According to MACE-MPA-0 (machine-learned potential), rhombohedral Ru3NbO8 in #148 has a lowest ω_opt(Γ) (< 0 if imaginary) of -157.6 cm⁻¹.
According to r2SCAN, SnSi7C8 in Cm has an orientationally averaged effective hole mass (harmonic average) of 0.682 m0.
At the r2SCAN level, cubic InCu3 in #221 shows an electronic density of states near the Fermi level (within about 0.2 eV) of 0.274 states/eV per atom and an average Fermi velocity of 12.22 10⁵ m/s.
At the PBE level, MgZn3Te4 in P3m1 shows a heat of formation of -0.6 eV/atom.
According to PBE+U, Eu2Pt5Pd2In16 in Cmmm has a net magnetization of 0.6 Bohr magnetons per atom.
At the PBEsol level, trigonal Cd2SSe in #156 (remark: doubtful) shows a heat of formation of -0.6 eV/atom.
At the rev-vdW-DF2 level, eta-Hf3N2 in #166 (+1% biaxial strain in the (0001) plane) shows a mean atomic volume of 14 A^3/atom.
When ZrPbO3 (Pbam) at ambient pressure is measured, the volume is 14.27 Å³/atom (100 K, diffraction). At the PBE level, cubic ZrPbO3 (at 4 GPa) shows a mean atomic volume of 14 A^3/atom.
As measured, MnTe (NiAs type, P63/mmc) has an ordered moment of 5 μB (for Mn). According to PBE0, rhombohedral MnTe in #166 has a maximum spin magnetic moment on a single atom of 4.499 μ_B.
At the B3LYP level, rhombohedral Zn3Cd2SeTe4 in #160 (at 1.5 GPa) shows a calculated smallest direct gap of 1.705 eV.
At the PBE level, Mo3InTe3 in P63/m (+2% uniaxial strain along [11-20], other dimensions held) shows a strain energy per atom of 1.126 meV per atom and a uniaxial stress (+ tensile, − compressive) of 0.650 GPa.
As measured, NiSi (Pnma) has a volume of 12.09 Å³/atom (diffraction). According to vdW-DF2, B20 NiSi has a mean atomic volume of 12 A^3/atom.
As measured, Ni (Fm-3m) has a saturation moment per atom of 0.606 μB (at absolute zero). According to WC, fcc Ni has a net magnetization of 0.6 Bohr magnetons per atom.
At the PBE level, hexagonal VBaSe3 (+2% biaxial strain in the (0001) plane, other dimensions held) (remark: doubtful: the k-mesh, or the interpolation on it, may be too coarse) shows a net magnetization of 0.2 Bohr magnetons per atom.
Experiment gives NbKO3 (P4mm) a volume of 12.98 Å³/atom (diffraction). According to RPBE, rhombohedral perovskite NbKO3 has a mean atomic volume of 14 A^3/atom.
As measured, Fe0.5Pd0.5 (alloy, Fm-3m) has a saturation moment per atom of 1.604 μB. According to SCAN, L10 FePd (spins ferromagnetic) has a net magnetization of 1.7 Bohr magnetons per atom.